Computed values

Within DFT (PBEsol), antifluorite K2O [Fm-3m] (-1.6% uniaxial strain along [111]) is found to have a lowest zone-centre optic mode frequency (negative when imaginary) of 156.5 cm^-1, a mean clamped-ion dielectric constant of 3.204, a static refractive index n(0) averaged over directions of 1.790 and a birefringence n∥ − n⊥ relative to the optic axis of 0.006.

sodium arsenide [P63/mmc, no. 194] was studied in DFT (PBEsol), where its G_VRH equals 13.97 GPa, its aggregate Young's modulus Y (VRH) equals 35.01 GPa, its C11 equals 46.57 GPa, its C12 equals 19.32 GPa, its C13 equals 5.93 GPa and its C33 equals 56.95 GPa.

PtSiCSn [R3m, no. 160] (P = 16 GPa) was studied in optB88-vdW, where its computed bandgap equals 0.00 eV.

Within DFT (LDA), a sheet of BN (+2% biaxial strain in its plane) is found to have a computed bandgap of 4.45 eV.

Within DFT (PBEsol), Cs2BiPb3 [R-3m, no. 166] is found to have a formation energy of -0.23 eV atom⁻¹.

InGa3P4 [R3m] (-3% biaxial strain in the (0001) plane) was studied in DFT (PBEsol), where its lattice strain perpendicular to the (0001) planes equals 1.540 %.

Within DFT (PBEsol), CdIn2S4 [Fd-3m] (remark: doubtful) is found to have a mean clamped-ion dielectric constant of 7.323 and a static refractive index n(0) averaged over directions of 2.706. As measured, it has an electronic permittivity of 6.5 and a refractive index of 2.55.

Rb2AgInBr6 [Fm-3m, no. 225] (+2.4% biaxial strain parallel to (001), zero out-of-plane strain) was studied in DFT (PBEsol), where its mean distance to the closest neighbouring atom equals 2.938 Å, its shortest Br–neighbor distance in the first coordination shell equals 2.701 Å and its longest Br–X distance (X = first-shell neighbor) equals 2.858 Å.

Ga3InN4 [C2/m, no. 12] (using the Sc3InN4 cell parameters) was studied in DFT (PBEsol) (remark: doubtful: the gap is so narrow that the bands may be crossed or inverted), where its computed bandgap equals 0.10 eV. When In0.25Ga0.75N (alloy, wurtzite, P63mc) is measured, the band gap is 2.71 eV (film, spectroscopic ellipsometry).

Within AM05, FeCoB2 [Pmn21] (remark: doubtful: it includes the strain energy of another functional's geometry) is found to have a formation energy of -0.45 eV atom⁻¹.

LiW3S6 [P-3m1, no. 164] was studied in GFN1-xTB (tight binding), where its C33 equals 97.83 GPa, its C44 equals 28.89 GPa and its Poisson's ratio (Voigt–Reuss–Hill average) equals 0.257.

Within rev-vdW-DF2, SnGeS2 [Pmc21, no. 26] is found to have a computed bandgap of 0.92 eV.

PbS2O5 [P21/c, no. 14] (biaxial ε∥ = +2%, (001) plane) was studied in DFT (PBE), where its hole effective mass (harmonic mean over directions) equals 1.653 mₑ.

Pt3Zn3Sn2 [Pmm2] was studied in DFT (PBE), where its atomic volume equals 17.9 A^3/atom.

Within PBE+U, rutile nickel fluoride [P42/mnm, no. 136] (biaxial ε∥ = +2.4%, (001) plane) is found to have a magnetic moment of 0.00 Bohr magnetons per atom.

aluminum tantalate [I41md, no. 109] was studied in WC, where its atomic volume equals 10.3 A^3/atom. In the lab, AlTaO4 (C2/m) shows a volume of 11.73 Å³/atom (diffraction).

Within DFT (LDA), InPS4 [I-4, no. 82] is found to have a formation energy of -0.46 eV atom⁻¹.

Sn2GeC7 [Imm2, no. 44] was studied in DFT (LDA), where its atomic volume equals 11.0 A^3/atom.

Ba3Ir2MnO9 [P63/mmc, no. 194] was studied in PBE+U, where its magnetic moment equals 0.31 Bohr magnetons per atom.

TiWO5 [I4mm, no. 107] (P = 12 GPa) was studied in DFT (PBE), where its atomic volume equals 16.1 A^3/atom.

ZrTaNb4N6 [P3m1] was studied in PET-MAD-S 1.6 (machine-learned potential), where its lowest zone-centre optic mode frequency (negative when imaginary) equals 76.56 cm^-1.

Within DFT (PBE), Co3Pd [Imm2, no. 44] (FM spin arrangement) is found to have a density of electronic states g(E) within roughly 0.4 eV on either side of the Fermi level of 0.942 states/eV per atom, an electron spin polarization in an energy window around EF of -67.14 % and a maximum spin magnetic moment on a single atom of 1.794 μB.

Within DFT (LDA), IrPt3Ni4Si8 [Pm] is found to have a density of electronic states g(E) within roughly 0.4 eV on either side of the Fermi level of 0.270 states/eV per atom.

Within PET-OMAD-S (machine-learned potential), GeSb [Fm-3m] (+2% biaxial strain in the (001) plane) is found to have an E_strain of 9.475 meV per atom and a ⟨σ∥⟩ (tension positive) of 3.058 GPa.

Within PBE+U, Na2CrMnO4 [C2/c, no. 15] is found to have a lattice parameter along the a axis of 8.645 Å, a unit-cell edge length b of 8.702 Å, a unit-cell parameter c of 6.231 Å and a β (conventional cell) of 132.4 °.

TaCu [R-3m] was studied in DFT (PBEsol), where its density of electronic states g(E) within roughly 0.2 eV on either side of the Fermi level equals 0.761 states/eV per atom and its ⟨vF⟩ equals 5.419 10⁵ m/s.

Within PBE0@PBE, HfZrSe4 [Pmmn, no. 59] is found to have a computed bandgap of 1.86 eV.

Within GFN1-xTB (tight binding), WMoSe4 [Pmma] (+2% biaxial strain in the (100) plane) is found to have an E_strain of 8.297 meV per atom and a ⟨σ∥⟩ (tension positive) of 3.314 GPa.

Within DFT (PBE), WC-type niobium nitride (biaxial ε∥ = +0.75%, (11-20) plane) is found to have a lattice strain perpendicular to the (11-20) planes of -0.419 %.

Si3C2Ge [Cm, no. 8] was studied in GFN1-xTB (tight binding) (remark: without LO-TO splitting), where its maximum zone-center phonon frequency (no LO-TO splitting) equals 756 cm^-1.

niobium phosphide [I41md, no. 109] was studied in optB88-vdW (remark: without LO-TO splitting), where its maximum zone-center phonon frequency (no LO-TO splitting) equals 384 cm^-1. When NbP (I41md) is measured, the highest zone-centre phonon is 391 cm⁻¹ (single crystal, Raman at room temperature).

Within PET-MAD-S 1.6 (machine-learned potential), LaPt2Si2 [P4/nmm, no. 129] ([001]–[110] shear strain: +1.2%) is found to have an E_strain of 0.530 meV per atom and a τ_shear of 0.756 GPa.